1. HfGeSi₂O₈ (Pm), (010) plane strained biaxially by -1.5%: GGA-PBEsol V/N 9 A^3/atom
2. cassiterite (tin dioxide), +0.8% uniaxial deformation along [001]: optB88-vdW V/N 13 A^3/atom [expt.: unstrained SnO2 (P42/mnm): volume = 11.92 Å³/atom (diffraction)]
3. WMoSi₂C₄ (P3m1), (0001) plane strained biaxially by +0.5%: PET-OMAD-S (machine-learned potential) V/N 12 A^3/atom
4. Al₂NP (P-4m2): MACE-MPA-0 (machine-learned potential) V/N 15 A^3/atom
5. ordered Hf₀.₅Ti₀.₅Ge (Cmmm), -1.5% uniaxial deformation along [010]: GGA-PBE V/N 18 A^3/atom
6. antiperovskite Sc₃BIn: GGA-PBEsol V/N 20 A^3/atom [expt.: volume = 18.96 Å³/atom (diffraction)]
7. RuCo (Pm), -0.75% biaxial strain in the (001) plane: SevenNet-l3i5 (machine-learned potential) V/N 12 A^3/atom
8. HfSiC₂ (P3m1): PET-MAD-S 1.6 (machine-learned potential) V/N 13 A^3/atom
9. CdNi2O4 (Fd-3m), no spin: r²SCAN V/N 11 A^3/atom
10. TiV₂NbO₈ (C2/m), (010) plane strained biaxially by +0.5%: GGA-PBE V/N 11 A^3/atom
11. Pb₃Zr₂TiO₉ (Pm), (001) plane strained biaxially by +2%: GGA-PBEsol V/N 14 A^3/atom
12. CrNbF₆ (I4/mmm): r²SCAN V/N 17 A^3/atom [expt.: volume = 16.22 Å³/atom (293 K, diffraction)]
13. Ga₄Al₂N₃P₃ (Cm): MACE-MPA-0 (machine-learned potential) V/N 16 A^3/atom
14. Na₄BaN₂ (I4₁/amd), under an applied pressure of 2 GPa: PW91 V/N 21 A^3/atom
15. NiMnSb (I-4m2): SevenNet-0 (machine-learned potential) (remark: not the ground state) V/N 17 A^3/atom [expt.: NiMnSb (F-43m): volume = 17.29 Å³/atom (diffraction)]
16. Ca₂GdPt₃As₃ (I4₁md): PBE+U V/N 22 A^3/atom
17. Hf₄ZrTa₅Si₆ (P3), (0001) plane strained biaxially by +2.4%: GGA-PBEsol V/N 18 A^3/atom
18. ScAlTe₂H₂ (Pmm2): LDA V/N 17 A^3/atom
19. Mg6ZnO7 (R-3m), -2.25% biaxial strain in the (10-10) plane: GGA-PBEsol V/N 9 A^3/atom
20. yttrium orthoaluminate (Imma), (001) plane strained biaxially by +2%: MACE-MPA-0 (machine-learned potential) V/N 11 A^3/atom [expt.: unstrained YAlO3 (P63/mmc): volume = 12.34 Å³/atom (diffraction)]
21. rock-salt LaAs (Fm-3m): LAK V/N 31 A^3/atom [expt.: volume = 28.72 Å³/atom (diffraction)]
22. ordered Ga₀.₂₅Al₀.₇₅N (P3m1), +0.8% uniaxial deformation along [0001]: LAK V/N 11 A^3/atom
23. MgCo₆Ge₃Si₃ (P-6m2), under an applied pressure of 1.5 GPa: PET-OMAD-S (machine-learned potential) V/N 12 A^3/atom
24. Ga₂NP (P-3m1): vdW-DF-cx V/N 13 A^3/atom
25. Ag₂TaNbS₆ (Pmc2₁): GGA-PBE V/N 23 A^3/atom
26. ordered Ga₀.₇₅Al₀.₂₅P (Amm2): GFN1-xTB (tight binding) V/N 22 A^3/atom
27. Ge₅Si₇ (P3m1), (10-10) plane strained biaxially by -0.5%: Tersoff (force field) V/N 21 A^3/atom
28. Mg₂SnGeO₆ (R3): SevenNet-l3i5 (machine-learned potential) V/N 11 A^3/atom
29. WC-type VN (P-6m2): LAK V/N 9 A^3/atom [expt.: VN (Fm-3m): volume = 8.77 Å³/atom (diffraction)]
30. W₂Sn₂SSe₇ (Pm): LDA V/N 24 A^3/atom
31. InI (Cmcm): PET-OMat-S (machine-learned potential) V/N 39 A^3/atom [expt.: volume = 37.35 Å³/atom (diffraction)]
32. ordered Cd₀.₇₅Hg₀.₂₅Se (Cm): PET-OMat-S+D3(BJ) (machine-learned potential) V/N 29 A^3/atom